According to LDA, YSi2 (space group P6/mmm) (strained +3.38% in shear between [1-100] and [11-20]) has a density of states within about 0.2 eV of the Fermi level of 0.577 states/eV per atom and a mean Fermi velocity of 6.748 10⁵ m/s.
At the HSE level, La2PtAs2 (space group P6_3/mmc) (under biaxial strain of -1.5% in the (0001) plane) shows a density of states within about 0.2 eV of the Fermi level of 0.146 states/eV per atom.
At the GGA-PBEsol level, Fe3Cu (space group Pmm2) shows a density of 8.631 g/cm³ and a mean distance to the nearest neighbour of 2.397 Å.
According to HSE, MgGaScSe2STe (space group P1) (constrained to the MgGaAlSe2STe lattice) has a mean distance to the nearest neighbour of 2.412 Å and a mean distance from the Sc site to its 4 nearest neighbours of 2.572 Å.
At the HSEsol level, C3H5N9 (space group P-1) shows an electron effective mass of 2.05 electron masses.
According to SevenNet-l3i5 (machine-learned potential), SrMnIrAs2 (space group F222) (-1.6% uniaxial strain along [001]) has an energy relative to the unstrained cell of 1.032 meV/atom and a uniaxial stress, positive in tension of -0.998 GPa.
According to MACE-MPA-0 (machine-learned potential), Y3AgCd2 (space group P-3m1) has a bulk modulus of 56 GPa.
According to HSE06+D3, ScInTe3 (space group Cmc21) has a longest distance from Te to its first shell of neighbours of 2.981 Å.
As measured, unstrained Ni2B (I4/mcm) has a volume of 8.82 Å³/atom (diffraction). At the PET-OMAD-S (machine-learned potential) level, Ni2B (space group I4/mcm) (-0.5% [001] uniaxial strain) shows a volume of 8.5 Å³ per atom.
According to GGA-PBEsol, a sheet of Tl2O has a lowest optical phonon at the zone centre (negative if imaginary) of 43.65 cm⁻¹.
At the WC level, Ta4HfW5 (space group P4/mmm) (remark: doubtful: it includes the strain energy of another functional's geometry) shows a formation energy of -0.04 eV per atom.
At the GGA-PBEsol level, Ce2Ir3PdSi4 (space group P-4m2) (remark: doubtful) shows a magnetic moment of 0.07 μB per atom.
According to r2SCAN+D4, Yb4As2O (space group I4/mmm) (remark: doubtful: it includes the strain energy of another functional's geometry) has a formation energy of -2.24 eV per atom.
At the GGA-PBEsol level, SmS2 (space group P2_1/c) shows a mean distance from the Sm site to its 9 nearest neighbours of 2.908 Å.
According to r2SCAN0, Sr5PbSe6 (space group P-31m) has a calculated smallest direct gap of 4.150 eV.
According to HSE12s, Co4NiPt4Cu (space group Cm) (3 GPa) has a calculated band gap of 0.00 eV.
According to HSE06+D3, Bi2S2ICl (space group P3m1) has a calculated band gap of 1.55 eV.
According to MACE-MPA-0 (machine-learned potential), LiRu2P (space group Cmcm) (remark: doubtful: it relaxed to a cell whose proportions differ from the given one's by over 8%) has a formation energy of -0.38 eV per atom.
When unstrained In2Te3 (F-43m) is measured, the volume is 35.18 Å³/atom (diffraction). According to r2SCAN+D3(BJ), Bi2Te3-type In2Te3 (+2.25% [11-20] uniaxial strain) has a volume of 31.1 Å³ per atom.
At the GGA-PBEsol level, ZnBAsO5 (space group P3_121) shows a formation energy of -1.61 eV per atom.
At the r2SCAN+D3(BJ) level, C12H8N2Te4 (space group P-1) (under biaxial strain of +2% in the (001) plane) shows a longest distance from Te to its first shell of neighbours of 2.066 Å and a strain normal to the (001) plane of -3.262 %.
At the DD-RSH-CAM level, F (space group R-3m) (2 GPa) shows a calculated smallest direct gap of 12.98 eV.
According to SevenNet-l3i5 (machine-learned potential), Na2Ta2Se3S (space group P3m1) (-1% biaxial strain in the (0001) plane) has a volume of 19.9 Å³ per atom.
At the PET-OMAD-S (machine-learned potential) level, Pt5Ga3 (space group Pbam) shows a bulk modulus of 192 GPa.
At the HSE06+D3 level, Ga7AlSe5S3 (space group P3m1) (under biaxial strain of +1.5% in the (0001) plane) shows a calculated band gap of 1.90 eV.
According to LAK, InAl2BN4 (space group Cm) has a hole mass (harmonic mean over directions) of 0.876 m_e.
At the rVV10 level, CdAsI (space group P2_1/m) shows a density of states within about 0.2 eV of the Fermi level of 0.196 states/eV per atom.
At the HSE06+D3 level, POI3 (space group Pmn2_1) (+1% [001] uniaxial strain) shows a longest distance from I to its first shell of neighbours of 2.903 Å and a mean transverse strain of -0.146 %.
At the GGA-PBEsol level, Li4UO5 (space group I4/m) ((001) biaxial strain, ε_∥ = +2.25%, ε_⊥ = 0) (remark: without LO-TO splitting) shows a highest zone-center phonon of 692 cm⁻¹.
According to HSE06+D3(BJ), In5GaAs6 (space group P3m1) (constrained to the In5GaP6 lattice) has a calculated band gap of 0.81 eV.
According to PET-OMat-S (machine-learned potential), Pd3AuZn (space group C2/c) has a lowest optical phonon at the zone centre (negative if imaginary) of 37.71 cm⁻¹.
According to GGA-PBEsol, Ti5Ga2N3 (space group R-3m) (4 GPa) has a volume of 11.8 Å³ per atom.